DFT results

compound & space group & system & experiment & theory & remark & result \\
\hline
CeRhIn & P-62m, no. 189 & +0.75% biaxial strain in the (0001) plane & - & GGA-PBEsol & - & volume per atom 21.2 Å³ per atom \\
ordered GeS0.4Se0.6 & I4/mmm, no. 139 & - & - & r²SCAN & - & volume per atom 21.2 Å³ per atom \\
Au7Al & Fm-3m, no. 225 & - & - & PET-OMat-S (machine-learned potential) & - & longitudinal wave speed c_L in a polycrystal 3.076 km s⁻¹; polycrystalline shear wave velocity 0.939 km s⁻¹; θ_D from elastic constants 122.4 K \\
mercuric fluoride & P42/mnm, no. 136 & - & - & PBEsol+U & - & electron effective mass 0.44 m_e \\
MgZrRhIn & F-43m, no. 216 & - & - & GGA-PBEsol & - & electron effective mass 0.73 m_e \\
Y6IrO12 & R-3, no. 148 & - & - & GGA-PBEsol & - & maximum atom-resolved spin moment 1.545 Bohr magnetons \\
L12 FePd3 & Pm-3m, no. 221 & - & band gap 0 eV (a metal, no gap) & HISS & - & theoretical E_gap 0.00 eV \\
ordered Ge1.5Si1.5N4 & R3, no. 146 & +3% uniaxial strain along [0001] & - & HSE & - & unit cell dimension a 9.290 Å; lattice parameter c 5.905 Å; density 4.676 g/cm3; mean NN distance 1.764 Å; distance from nitrogen to the closest atom in its first coordination shell 1.740 Å; d_max from N to its first coordination shell 1.870 Å \\
cesium lead iodide & Cmcm, no. 63 & on the lattice of TlPbI3 & - & LAK & doubtful & orientationally averaged effective hole mass (harmonic average) 0.553 m_e \\
HfFe4Pt & F-43m, no. 216 & spins tetrahedral & - & DFT-LDA & - & mean density of states in a window of roughly ±0.2 eV centred on E_F 1.635 states/eV per atom; maximum atom-resolved spin moment 1.450 Bohr magnetons; energy referenced to the calculation started from parallel spins 150.4 meV per Fe atom \\
SmAuGe & Cmc21, no. 36 & - & - & r²SCAN & doubtful: it includes the strain energy of another functional's geometry & formation energy from the elements -0.86 eV per atom \\
MnPtCoSn & F-43m, no. 216 & at 4 GPa & - & r²SCAN & - & mean density of states in a window of roughly ±0.2 eV centred on E_F 0.188 states/eV per atom; average v_F 9.065 10⁵ m/s; spin polarisation near the Fermi level 48.94 %; maximum atom-resolved spin moment 3.914 Bohr magnetons \\
Co3Ni & Pmmn, no. 59 & - & - & EAM (force field) & - & VRH shear modulus G 68.70 GPa; modulus of elasticity (Hill average) 183.0 GPa; Poisson's ratio from the Hill-averaged bulk and shear moduli 0.332; longitudinal wave speed c_L in a polycrystal 5.567 km s⁻¹; polycrystalline shear wave velocity 2.792 km s⁻¹; θ_D from elastic constants 418.0 K \\
LaZn2In & Pmma, no. 51 & - & - & r²SCAN & - & formation energy from the elements -0.46 eV per atom \\
Y2CoIn8 & P4/mmm, no. 123 & - & - & r²SCAN & - & mean density of states in a window of roughly ±0.4 eV centred on E_F 0.402 states/eV per atom; VRH shear modulus G 34.26 GPa; modulus of elasticity (Hill average) 88.08 GPa; second-order elastic constant C11 122.6 GPa; second-order elastic constant C12 40.99 GPa; second-order elastic constant C13 43.11 GPa \\
La3RhIn3Sn2 & P-62m, no. 189 & - & - & mBEEF & doubtful: it includes the strain energy of another functional's geometry & formation energy from the elements -0.83 eV per atom \\
magnesium metasilicate post-perovskite & Cmcm, no. 63 & +1.2% uniaxial strain along [100] & unstrained MgSiO3 (enstatite, Pbca): band gap 8.8 eV (300 K, normal-incidence specular reflectance) & DD-RSH-CAM & - & theoretical lowest direct band-gap energy E_dir 8.840 eV \\
TiNbN & P4/nmm & on the lattice of ZrNbN & - & GGA-PBEsol & - & second-order elastic constant C33 280.5 GPa; second-order elastic constant C44 68.13 GPa; Poisson's ratio from the Hill-averaged bulk and shear moduli 0.287; longitudinal wave speed c_L in a polycrystal 5.821 km s⁻¹; polycrystalline shear wave velocity 3.182 km s⁻¹; θ_D from elastic constants 437.1 K \\
Y3Zn2Ga & P-3m1, no. 164 & - & - & AM05 & doubtful: it includes the strain energy of another functional's geometry & formation energy from the elements -0.45 eV per atom \\
rhombohedral graphite (C) & R-3m & at 8 GPa & C (R-3m) at ambient pressure: volume 8.74 Å³/atom (diffraction) & GFN1-xTB (tight binding) & - & volume per atom 7.4 Å³ per atom \\
4Hc-TaSe2 & P63mc & - & - & HSE06+D3(BJ) & - & mean density of states in a window of roughly ±0.4 eV centred on E_F 0.508 states/eV per atom \\
W2MoSiC4 & P3m1, no. 156 & P3m1 order with 10% unlike pairs & - & HSE & - & theoretical E_gap 0.00 eV \\
Mg6GaAl & P4/mmm & - & - & OFR2 & - & mean density of states in a window of roughly ±0.2 eV centred on E_F 0.388 states/eV per atom \\
NbCo & R-3m, no. 166 & - & - & PBEsol+SOC & doubtful: it includes the strain energy of another functional's geometry & relative total energy (Pmma phase taken as zero) 394.9 meV/atom \\